Boltzmann equation in r2SCAN+rVV10 run on trigonal InGeTe3 [P-31m, no. 162] finished: relative coherence contribution to the lattice thermal conductivity at 300 K (BTE, r2SCAN) = 5.87 %, ratio of maximum to minimum directional lattice thermal conductivity at 300 K from the Boltzmann transport equation with the r2SCAN functional = 2.95, minimum over directions of the lattice thermal conductivity (LTC) at 300 K using r²SCAN with a dispersion correction = 0.76 W m-1 K-1, mean relative phonon linewidth at 300 K (dispersion-corrected r2SCAN) = 2.7 %, isotropic average of the lattice thermal conductivity tensor at 300 K (Boltzmann transport, r2SCAN meta-GGA) = 1.75 W m-1 K-1; vs measured: InGeTe3 (R-3): thermal conductivity = 0.78 W/(m K) (polycrystal, 295 K, laser flash with Dulong-Petit heat capacity)